aluminum orthoniobate in Cmmm, no. 65, (010) facet, t_film = 9.7 Å
functional: PBEsol
calculated Eg^dir: 1.457 eV

Pb4S2SeTe in R3m, (11-20) surface, 11.0 Å film
functional: PBE
calculated Eg^dir: 0.922 eV

rhombohedral tungsten(IV) sulfide
functional: LDA+SOC
calculated Eg^dir: 1.618 eV
measured: smallest direct gap 2.06 eV (3R, 77 K, A exciton transition energy, exciton binding not added)

Bi2Te2S in R-3m, sheet, 2 layers
functional: HSE06@PBE
calculated Eg^dir: 0.919 eV
measured: bulk Bi2Te2S (R-3m): band gap 0.22 eV (polycrystal, from the Seebeck coefficient against temperature)

MgNaAs in P4/nmm, no. 129, (100) facet, t_film = 10.9 Å
functional: HSE06@PBE
calculated Eg^dir: 1.471 eV

wurtzite carborundum, (10-10) facet, H-terminated 8.0 Å slab
functional: PBEsol
calculated Eg^dir: 3.069 eV
measured: bulk SiC (cubic, F-43m): smallest direct gap 6.0 eV (300 K)

Ti2N2FBr in Pmm2, no. 25, sheet, 2-layer-thick film
functional: LDA+U
calculated Eg^dir: 1.001 eV

ZnSn2O3 in C2/m, no. 12
functional: r²SCAN
calculated Eg^dir: 1.990 eV

Cs2PtI6 in Fm-3m
functional: HSE06@PBE
calculated Eg^dir: 1.303 eV
measured: band gap 1.3 eV (powder, experimental gap)

ordered Sr0.5Ca0.5Zn2P2 in C2/m, no. 12
functional: HSE06@PBE
calculated Eg^dir: 1.764 eV

Sb2SeTe2 in R3m
functional: r2SCAN+D4
calculated Eg^dir: 0.155 eV
measured: Sb2SeTe2 (alloy, R-3m): band gap 0.24 eV (300 K, infrared transmission)

r-boron nitride, sheet, 1 layer thick
functional: rev-vdW-DF2
calculated Eg^dir: 4.672 eV
measured: BN (hexagonal (layered), P63/mmc): smallest direct gap 6.42 eV (film, 300 K, photocurrent excitation spectroscopy)

Al2GaP3, (010) film, approx. thickness: 12 Å, orientation: {110} (parent cubic basis), substitution: Sb for outermost P
functional: PBEsol
remark: doubtful: the gap is so narrow that the bands may be crossed or inverted
calculated Eg^dir: 0.404 eV

InGaSbAs in R3m, (11-20) surface, 8.6 Å film
functional: LDA
calculated Eg^dir: 0.780 eV

GaB2N2As in Cm, no. 8
functional: PBE
calculated Eg^dir: 0.930 eV

CaMg2Bi2 in P-3m1, (11-20) surface, 7.2 Å film
functional: HSE06
calculated Eg^dir: 0.819 eV

TlAuI4 in P21/c, no. 14, sheet, 2-layer-thick film
functional: HSEsol
calculated Eg^dir: 0.948 eV

germanous oxide in P4/nmm, no. 129, sheet, 1 layer thick
functional: HSE06@PBE
calculated Eg^dir: 3.382 eV

rock-salt MgS in Fm-3m, (110) surface, 3.7 Å film
functional: PBEsol
calculated Eg^dir: 2.101 eV

theta-aluminum(III) oxide, (100) facet, t_film = 17.4 Å
functional: HSE06@PBE
calculated Eg^dir: 6.265 eV
measured: bulk Al2O3 (α, R-3c): band gap 8.8 eV (direct)

orthorhombic tridymite (silicon(IV) oxide) in C2221, no. 20, (110) facet, t_film = 13.2 Å
functional: HSE06
calculated Eg^dir: 3.185 eV
measured: bulk SiO2 (P42/mnm): optical gap 8.75 eV (single crystal, 290 K, optical absorption threshold)

InAlSeTe in P3m1, sheet, 1 layer
functional: optB88-vdW
calculated Eg^dir: 2.050 eV

diantimony triselenide in Pnma, no. 62, sheet, 1 layer thick
functional: HSEsol
calculated Eg^dir: 1.342 eV
measured: bulk Sb2Se3 (Pnma): smallest direct gap 1.22 eV

diamond cubic Si in Fd-3m, (111) surface, 6.3 Å film, hydrogen-capped
functional: r²SCAN
calculated Eg^dir: 2.356 eV
measured: bulk Si (Fd-3m): smallest direct gap 3.48 eV